[PBE] C1 N1 Nb1 V1 in P3m1, No. 156, ε_biax = -1.5% in the (11-20) plane: lattice constant a = 2.922 Å, lattice constant c = 5.190 Å, density = 7.262 g/cm³, mean distance to the nearest neighbour = 2.092 Å, shortest distance from Nb to its first shell of neighbours = 2.161 Å, longest distance from Nb to its first shell of neighbours = 2.199 Å
[PBE+U] Al4 Gd6 Pt13 in Im-3m, No. 229: lattice constant a = 9.590 Å
[PBEsol] Al4 Ti1 W1 in Amm2, No. 38, uniaxial strain ∥ [001]: +1%: lattice constant a = 3.996 Å, lattice constant b = 3.817 Å, lattice constant c = 11.97 Å, density = 6.175 g/cm³, mean distance to the nearest neighbour = 2.676 Å, shortest distance from Ti to its first shell of neighbours = 2.705 Å
[PBE] Co7 Ge1 Si1 in P3m1, No. 156: lattice constant a = 3.972 Å, lattice constant c = 7.343 Å, density = 8.493 g/cm³, mean distance to the nearest neighbour = 2.370 Å
[PBEsol] As3 Ga2 In1 in I-4m2, No. 119, ε_biax = -0.8% in the (001) plane: lattice constant a = 4.066 Å, lattice constant c = 17.61 Å, density = 5.465 g/cm³, mean distance to the nearest neighbour = 2.484 Å, shortest distance from As to its first shell of neighbours = 2.459 Å, longest distance from As to its first shell of neighbours = 2.601 Å
[PBEsol] cesium lead chloride in R3m, No. 160, ε_biax = +0.5% in the (0001) plane: lattice constant a = 7.977 Å, lattice constant c = 9.654 Å, density = 4.180 g/cm³, mean distance to the nearest neighbour = 3.025 Å, shortest distance from Cs to its first shell of neighbours = 3.887 Å, longest distance from Cs to its first shell of neighbours = 4.028 Å [expt.: unstrained CsPbCl3 (cubic perovskite, Pm-3m): density 4.168 g/cm³ (323 K, X-ray density)]
[PBEsol] SnSb2S2Te2, sheet: lattice constant a = 4.116 Å, mean distance to the nearest neighbour = 2.858 Å, height between the outermost atoms = 10.05 Å, shortest distance from Te to its first shell of neighbours = 2.905 Å, longest distance from Te to its first shell of neighbours = 2.952 Å
[LDA] Ge2 Si1 Sn1 in Cm, No. 8, uniaxial strain ∥ [100]: +1%: lattice constant a = 21.36 Å, lattice constant b = 4.078 Å, lattice constant c = 7.065 Å, density = 5.022 g/cm³, mean distance to the nearest neighbour = 2.448 Å, shortest distance from Sn to its first shell of neighbours = 2.569 Å
[PBE+D3(BJ)] Mo4 S1 Se5 Te2 in Pm, No. 6: lattice constant a = 5.734 Å, lattice constant b = 3.311 Å, lattice constant c = 12.87 Å, density = 7.244 g/cm³, mean distance to the nearest neighbour = 2.527 Å, β of the conventional cell = 90.01 °
[PBE] chalcopyrite lithium indium telluride in I-42d, No. 122, ε_biax = +4.5% in the (001) plane: lattice constant a = 6.812 Å, lattice constant c = 12.09 Å, density = 4.463 g/cm³, mean distance to the nearest neighbour = 2.841 Å, shortest distance from In to its first shell of neighbours = 2.838 Å, longest distance from In to its first shell of neighbours = 2.838 Å [expt.: unstrained LiInTe2 (tetragonal, I-42d): a = 6.419, c = 12.486 Å, density 4.87 g/cm³]
[PBEsol] H2 Li2 O5 Se1 in P2₁, No. 4, uniaxial strain ∥ [001]: -0.8%: lattice constant a = 5.635 Å, lattice constant b = 4.948 Å, lattice constant c = 8.381 Å, density = 2.595 g/cm³, mean distance to the nearest neighbour = 1.514 Å, shortest distance from H to its first shell of neighbours = 0.992 Å [expt.: H2 Li2 O5 Se1 (P21): a = 5.58, b = 5.028, c = 8.452 Å (diffraction, on the paper's own axes); unstrained H2 Li2 O5 Se1 (P21): density 2.56 g/cm³ (298 K)]
[rev-vdW-DF2] Mo1 Se8 Ta1 Ti2 in Pmm2, No. 25, ε_biax = +2.4% in the (010) plane: lattice constant a = 3.508 Å, lattice constant b = 12.55 Å, lattice constant c = 6.086 Å, density = 6.223 g/cm³, mean distance to the nearest neighbour = 2.587 Å, shortest distance from Se to its first shell of neighbours = 2.584 Å
[PBE+D3(BJ)] Al1 In1 S3 in Cm, No. 8: lattice constant a = 6.302 Å, lattice constant b = 3.675 Å, lattice constant c = 8.937 Å, density = 3.818 g/cm³, mean distance to the nearest neighbour = 2.392 Å, β of the conventional cell = 90.72 °
[PBE] Cs2 O3 Pb1 in Cmc2₁, No. 36, uniaxial strain ∥ [001]: -1%: lattice constant a = 11.59 Å, lattice constant b = 7.941 Å, lattice constant c = 6.123 Å, density = 6.140 g/cm³, mean distance to the nearest neighbour = 2.437 Å, shortest distance from O to its first shell of neighbours = 2.061 Å [expt.: Cs2 O3 Pb1 (Cmc21): a = 11.32, b = 7.84, c = 6.05 Å (on the paper's own axes)]
[rev-vdW-DF2] Ga1 Ge2 Sb1 Te5 in P3m1, No. 156, ε_biax = +2.4% in the (0001) plane: lattice constant a = 4.295 Å, lattice constant c = 16.28 Å, density = 6.222 g/cm³, mean distance to the nearest neighbour = 2.953 Å, shortest distance from Ga to its first shell of neighbours = 2.817 Å, longest distance from Ga to its first shell of neighbours = 3.108 Å
[LDA] Li2AuAgSn2 in P-6m2, +2% biaxial strain in the (0001) plane: lattice constant a = 4.725 Å, lattice constant c = 5.860 Å, density = 8.149 g/cm³, mean distance to the nearest neighbour = 2.789 Å, shortest distance from Sn to its first shell of neighbours = 2.728 Å, longest distance from Sn to its first shell of neighbours = 3.101 Å
[LDA] Ga1 In3 Te4 in I-42m, No. 121: lattice constant a = 8.163 Å, lattice constant c = 6.833 Å, density = 6.744 g/cm³, mean distance to the nearest neighbour = 2.852 Å
[PBE] Ga1 In3 N4 in P3m1, No. 156, ε_biax = -1% in the (0001) plane: lattice constant a = 3.458 Å, lattice constant c = 11.44 Å, density = 6.589 g/cm³, mean distance to the nearest neighbour = 2.089 Å, shortest distance from N to its first shell of neighbours = 1.949 Å, longest distance from N to its first shell of neighbours = 2.201 Å
[PBEsol] O6 Rb1 Ru2 Sc1 in I-42m, No. 121: lattice constant a = 5.529 Å, lattice constant c = 7.500 Å, density = 6.209 g/cm³, mean distance to the nearest neighbour = 2.044 Å
[PBE] TaWCo6 in P4/mmm, -1.2% uniaxial strain along [110]: lattice constant a = 3.593 Å, lattice constant c = 7.265 Å, density = 12.72 g/cm³, mean distance to the nearest neighbour = 2.524 Å, shortest distance from Ta to its first shell of neighbours = 2.524 Å, longest distance from Ta to its first shell of neighbours = 2.586 Å
[PBE] HfZrTiS6, sheet: lattice constant a = 6.213 Å, mean distance to the nearest neighbour = 2.480 Å, height between the outermost atoms = 2.872 Å
[PBEsol] B1 In1 Sb2 in P3m1, No. 156, at 3 GPa: lattice constant a = 3.948 Å, lattice constant c = 7.108 Å, density = 6.387 g/cm³, mean distance to the nearest neighbour = 2.395 Å, shortest distance from Sb to its first shell of neighbours = 2.253 Å, longest distance from Sb to its first shell of neighbours = 2.370 Å
[LDA] C1 Fe2 O1 in R-3m, No. 166, NSP calculation: lattice constant a = 2.874 Å, lattice constant c = 13.58 Å, density = 7.165 g/cm³, mean distance to the nearest neighbour = 1.950 Å
[PBEsol] B3 zinc oxide, uniaxial strain ∥ [111]: +3%: lattice constant a = 4.577 Å, density = 5.642 g/cm³, mean distance to the nearest neighbour = 1.981 Å, shortest distance from Zn to its first shell of neighbours = 1.981 Å, longest distance from Zn to its first shell of neighbours = 1.986 Å, mean transverse strain = -0.908 % [expt.: unstrained ZnO (zinc-blende, F-43m): a = 4.47 Å; unstrained ZnO (zincite, P63mc): density 5.6 g/cm³]
[rev-vdW-DF2] lead sulfide in P6₃mc, No. 186: lattice constant a = 4.103 Å, lattice constant c = 7.413 Å, density = 7.354 g/cm³, mean distance to the nearest neighbour = 2.903 Å [expt.: PbS (phase not stated): density 7500 kg/m³ (cubic)]
[PBE+U] As4 Eu2 Fe12 P3 in P-6, No. 174: lattice constant a = 9.465 Å, lattice constant c = 3.681 Å
[PBEsol] normal spinel magnesium orthostannate: lattice constant a = 8.582 Å, density = 4.861 g/cm³, mean distance to the nearest neighbour = 2.003 Å [expt.: a = 8.6 Å (H1_1 (spinel type), diffraction), density 4.74 g/cm³]
[PBEsol] HfZr2NbO8 in Pmm2, +3% uniaxial strain along [100]: lattice constant a = 3.668 Å, lattice constant b = 3.505 Å, lattice constant c = 10.19 Å, density = 7.373 g/cm³, mean distance to the nearest neighbour = 2.059 Å, shortest distance from Hf to its first shell of neighbours = 2.046 Å
[PBEsol] Ni1 Pt1 V1 in Pmmm, No. 47, ε_biax = -1.5% in the (001) plane: lattice constant a = 2.617 Å, lattice constant b = 3.537 Å, lattice constant c = 8.066 Å, density = 13.55 g/cm³, mean distance to the nearest neighbour = 2.537 Å, shortest distance from Ni to its first shell of neighbours = 2.437 Å
[PBE+U] Cr2 K2 O7 Zn2 in Pnn2, No. 34: lattice constant a = 5.616 Å, lattice constant b = 8.388 Å, lattice constant c = 9.698 Å
[PBE] Ge2 N8 Si3 Sn1 in Pm, No. 6, uniaxial strain ∥ [001]: +1%: lattice constant a = 7.920 Å, lattice constant b = 3.065 Å, lattice constant c = 8.150 Å, density = 4.448 g/cm³, mean distance to the nearest neighbour = 1.790 Å, shortest distance from Ge to its first shell of neighbours = 1.828 Å
[PBE+U] MnB2SnO6 in R-3: lattice constant a = 4.835 Å, lattice constant c = 15.58 Å [expt.: a = 4.787, c = 15.3 Å (tusionite, dolomite type)]